{"formula": "ZrAs2", "sg": "Pnma", "xc": "PET-MAD-S 1.6 (machine-learned potential)", "average volume per atom [Å³/atom]": 19, "experiment": "volume = 18.87 Å³/atom (diffraction)"}